First-principles data

formula	space group	case	experiment	method	result
Ga4P3Sb	Amm2	+1.5% uniaxial strain along [100]	-	DFT (PBE)	a-axis length 4.074 Å; unit-cell parameter b 8.047 Å; c lattice constant 11.32 Å; crystallographic density Dx 4.416 g/cm^3; average nearest-neighbor distance ⟨dNN⟩ 2.424 Å; minimum first-shell distance around P 2.371 Å
SnPtS3Se	P3m1	-2.4% biaxial strain in the (0001) plane	-	PBE+D3(BJ)	a-axis length 3.560 Å; c lattice constant 11.32 Å; crystallographic density Dx 6.534 g/cm^3; average nearest-neighbor distance ⟨dNN⟩ 2.491 Å; minimum first-shell distance around S 2.390 Å; longest S–neighbour distance in the first coordination sphere 2.559 Å
Sr2TiSnO6	I4/m	+1.6% uniaxial strain along [001]	-	DFT (PBEsol)	a-axis length 5.558 Å; c lattice constant 8.158 Å; crystallographic density Dx 5.769 g/cm^3; average nearest-neighbor distance ⟨dNN⟩ 2.096 Å; minimum first-shell distance around Sn 2.048 Å; longest Sn–neighbour distance in the first coordination sphere 2.087 Å
CdCl2-type nickel dichloride	R-3m, #166	+1% equibiaxial strain in (0001)	unstrained NiCl2 (R-3m): a = 3.48 Å, density = 3.55 g/cm³	r2SCAN+rVV10	a-axis length 3.479 Å; c lattice constant 16.99 Å; crystallographic density Dx 3.626 g/cm^3; average nearest-neighbor distance ⟨dNN⟩ 2.396 Å; minimum first-shell distance around Ni 2.396 Å; longest Ni–neighbour distance in the first coordination sphere 2.396 Å
Na6Cl5I	Cmmm	+1.5% biaxial strain in the (001) plane	-	DFT (PBEsol)	a-axis length 5.879 Å; unit-cell parameter b 17.42 Å; c lattice constant 5.749 Å; crystallographic density Dx 2.493 g/cm^3; average nearest-neighbor distance ⟨dNN⟩ 2.823 Å; minimum first-shell distance around I 2.875 Å
W2Mo2Se7Te	Cm	-	-	r2SCAN+rVV10	a-axis length 27.23 Å; unit-cell parameter b 3.333 Å; c lattice constant 5.766 Å; crystallographic density Dx 8.048 g/cm^3; average nearest-neighbor distance ⟨dNN⟩ 2.542 Å; interaxial angle β in the conventional cell 102.2 degrees
WSSe	Cm, #8	-0.8% equibiaxial strain in (100)	-	PBE+D3(BJ)	a-axis length 25.68 Å; unit-cell parameter b 3.190 Å; c lattice constant 5.521 Å; crystallographic density Dx 8.864 g/cm^3; average nearest-neighbor distance ⟨dNN⟩ 2.445 Å; minimum first-shell distance around S 2.396 Å
CuAu-ordered InGaSb2	P-4m2	-2% biaxial strain in the (001) plane	-	DFT (PBEsol)	a-axis length 4.374 Å; c lattice constant 6.460 Å; crystallographic density Dx 5.752 g/cm^3; average nearest-neighbor distance ⟨dNN⟩ 2.687 Å; minimum first-shell distance around Sb 2.654 Å; longest Sb–neighbour distance in the first coordination sphere 2.786 Å
Al2Cd3Pd3	Pmm2, #25	-	-	DFT (PBE)	a-axis length 4.433 Å; unit-cell parameter b 5.927 Å; c lattice constant 5.258 Å; crystallographic density Dx 8.541 g/cm^3; average nearest-neighbor distance ⟨dNN⟩ 2.788 Å
AgZnPt2	P4/mmm, #123	-3% equibiaxial strain in (001)	-	DFT (PBEsol)	a-axis length 3.836 Å; c lattice constant 3.986 Å; crystallographic density Dx 15.95 g/cm^3; average nearest-neighbor distance ⟨dNN⟩ 2.712 Å; minimum first-shell distance around Ag 2.712 Å; longest Ag–neighbour distance in the first coordination sphere 2.766 Å
Sn2Ge2SSe3	Pm, #6	+2.4% equibiaxial strain in (001)	-	rev-vdW-DF2	a-axis length 4.570 Å; unit-cell parameter b 4.080 Å; c lattice constant 11.01 Å; crystallographic density Dx 5.270 g/cm^3; average nearest-neighbor distance ⟨dNN⟩ 2.642 Å; minimum first-shell distance around S 2.418 Å
Al4GaSb5	Imm2, #44	-0.75% equibiaxial strain in (100)	-	DFT (PBEsol)	a-axis length 4.382 Å; unit-cell parameter b 21.61 Å; c lattice constant 6.104 Å; crystallographic density Dx 4.519 g/cm^3; average nearest-neighbor distance ⟨dNN⟩ 2.651 Å; minimum first-shell distance around Ga 2.638 Å
pre-perovskite lead titanium oxide	I4/m, #87	+3% equibiaxial strain in (001)	unstrained PbTiO3 (I4/m): a = 12.385, c = 3.82 Å (293 K, synchrotron powder diffraction); unstrained PbTiO3 (perovskite, P4mm): density = 8.014 g/cm³ (from unit-cell volume)	DFT (PBE)	a-axis length 13.06 Å; c lattice constant 3.743 Å; crystallographic density Dx 6.306 g/cm^3; average nearest-neighbor distance ⟨dNN⟩ 1.932 Å; minimum first-shell distance around O 1.788 Å; longest O–neighbour distance in the first coordination sphere 1.949 Å
Sn8Mn4Y	I4/mmm, #139	-	-	DFT (PBE)	a-axis length 9.861 Å; c lattice constant 5.880 Å
SnHfSr2O6	I4/m, #87	-3% equibiaxial strain in (001)	-	DFT (PBEsol)	a-axis length 5.531 Å; c lattice constant 8.396 Å; crystallographic density Dx 7.350 g/cm^3; average nearest-neighbor distance ⟨dNN⟩ 2.136 Å; minimum first-shell distance around Sr 2.555 Å; longest Sr–neighbour distance in the first coordination sphere 2.765 Å
Ni3Co3Fe2	P4mm, #99	uniaxial strain ∥ [110]: -2.25%	-	DFT (PBEsol)	a-axis length 3.442 Å; c lattice constant 7.059 Å; crystallographic density Dx 9.225 g/cm^3; average nearest-neighbor distance ⟨dNN⟩ 2.410 Å; minimum first-shell distance around Fe 2.410 Å; longest Fe–neighbour distance in the first coordination sphere 2.483 Å
Al16Hf3Sr3	C2/m, #12	-1% equibiaxial strain in (001)	-	DFT (PBE)	a-axis length 27.58 Å; unit-cell parameter b 4.446 Å; c lattice constant 7.400 Å; crystallographic density Dx 4.522 g/cm^3; average nearest-neighbor distance ⟨dNN⟩ 2.717 Å; minimum first-shell distance around Al 2.527 Å
Mo2VReS8	Pmm2	+2.4% biaxial strain in the (010) plane	-	r2SCAN+D3(BJ)	a-axis length 3.260 Å; unit-cell parameter b 11.83 Å; c lattice constant 5.620 Å; crystallographic density Dx 5.252 g/cm^3; average nearest-neighbor distance ⟨dNN⟩ 2.383 Å; minimum first-shell distance around Mo 2.402 Å
Ge2Si	Pmn21, #31	uniaxial strain ∥ [001]: -1.5%	-	DFT-LDA	a-axis length 3.939 Å; unit-cell parameter b 11.83 Å; c lattice constant 5.448 Å; crystallographic density Dx 4.537 g/cm^3; average nearest-neighbor distance ⟨dNN⟩ 2.384 Å; minimum first-shell distance around Ge 2.374 Å
MoNb3S7Se	P3m1, #156	+0.5% equibiaxial strain in (0001)	-	PBE+D3(BJ)	a-axis length 3.297 Å; c lattice constant 23.93 Å; crystallographic density Dx 4.996 g/cm^3; average nearest-neighbor distance ⟨dNN⟩ 2.462 Å; minimum first-shell distance around Se 2.545 Å; longest Se–neighbour distance in the first coordination sphere 2.545 Å
Sn2Ge2SeS2Te	Pm, #6	uniaxial strain ∥ [001]: -0.8%	-	rev-vdW-DF2	a-axis length 4.670 Å; unit-cell parameter b 3.990 Å; c lattice constant 11.07 Å; crystallographic density Dx 5.260 g/cm^3; average nearest-neighbor distance ⟨dNN⟩ 2.592 Å; minimum first-shell distance around Te 2.895 Å
SnPb3Se4	Cmmm	+1.5% biaxial strain in the (001) plane	-	DFT (PBE)	a-axis length 8.862 Å; unit-cell parameter b 12.52 Å; c lattice constant 4.312 Å; crystallographic density Dx 7.334 g/cm^3; average nearest-neighbor distance ⟨dNN⟩ 3.083 Å; minimum first-shell distance around Se 3.059 Å
copper germanium telluride	Imm2, #44	-	a = 4.212 Å (X-ray powder diffraction, on the paper's own axes); Cu2GeTe3 (tetragonal ZnS-type): density = 6.168 g/cm³ (X-ray)	DFT (PBEsol)	a-axis length 4.272 Å; unit-cell parameter b 12.56 Å; c lattice constant 5.866 Å; crystallographic density Dx 6.146 g/cm^3; average nearest-neighbor distance ⟨dNN⟩ 2.546 Å; minimum first-shell distance around Ge 2.619 Å
Ti2FeKF11	C2/m, #12	-	-	PBE+U	a-axis length 9.246 Å; unit-cell parameter b 6.968 Å; c lattice constant 7.418 Å; interaxial angle β in the conventional cell 115.0 degrees
VSe	Cmcm	at 2 GPa	-	DFT (PBEsol)	a-axis length 3.752 Å; unit-cell parameter b 5.874 Å; c lattice constant 5.940 Å; crystallographic density Dx 6.591 g/cm^3; average nearest-neighbor distance ⟨dNN⟩ 2.536 Å; minimum first-shell distance around V 2.536 Å
Sc2Ca2CAs2	P-6m2, #187	uniaxial strain ∥ [0001]: +1.2%	-	DFT (PBEsol)	a-axis length 3.947 Å; c lattice constant 11.81 Å; crystallographic density Dx 3.459 g/cm^3; average nearest-neighbor distance ⟨dNN⟩ 2.574 Å; minimum first-shell distance around C 2.279 Å; longest C–neighbour distance in the first coordination sphere 2.553 Å
rock-salt strontium monoselenide	Fm-3m, #225	pressurized to 8 GPa	SrSe (Fm-3m) at ambient pressure: density = 4.54 g/cm³; SrSe (cF8, Fm-3m) at ambient pressure: a = 6.23 Å	r2SCAN meta-GGA	a-axis length 6.004 Å; crystallographic density Dx 5.113 g/cm^3; average nearest-neighbor distance ⟨dNN⟩ 3.002 Å; minimum first-shell distance around Sr 3.002 Å; longest Sr–neighbour distance in the first coordination sphere 3.002 Å; ΔV/V0 -12.52 %
LaKSi4	Pmmm, #47	+2% equibiaxial strain in (100)	-	DFT (PBE)	a-axis length 3.938 Å; unit-cell parameter b 4.771 Å; c lattice constant 7.555 Å; crystallographic density Dx 3.397 g/cm^3; average nearest-neighbor distance ⟨dNN⟩ 2.679 Å; minimum first-shell distance around La 3.309 Å
PbSc2SrO6	P4/mmm, #123	pressurized to 6 GPa	-	DFT (PBEsol)	a-axis length 4.027 Å; c lattice constant 8.081 Å; crystallographic density Dx 6.091 g/cm^3; average nearest-neighbor distance ⟨dNN⟩ 2.176 Å; minimum first-shell distance around Pb 2.848 Å; longest Pb–neighbour distance in the first coordination sphere 2.920 Å
Mo2S2SeTe	P3m1	-0.5% biaxial strain in the (0001) plane	-	rVV10	a-axis length 3.326 Å; c lattice constant 13.11 Å; crystallographic density Dx 6.115 g/cm^3; average nearest-neighbor distance ⟨dNN⟩ 2.518 Å; minimum first-shell distance around Se 2.570 Å; longest Se–neighbour distance in the first coordination sphere 2.570 Å
Ni2Fe4Sr3Ge6	Immm, #71	-	-	DFT (PBE)	a-axis length 4.097 Å; unit-cell parameter b 10.80 Å; c lattice constant 12.25 Å
Sn2S3Se	P3m1, #156	-3.6% equibiaxial strain in (0001)	-	PBE+D3(BJ)	a-axis length 3.574 Å; c lattice constant 12.09 Å; crystallographic density Dx 5.121 g/cm^3; average nearest-neighbor distance ⟨dNN⟩ 2.576 Å; minimum first-shell distance around S 2.556 Å; longest S–neighbour distance in the first coordination sphere 2.562 Å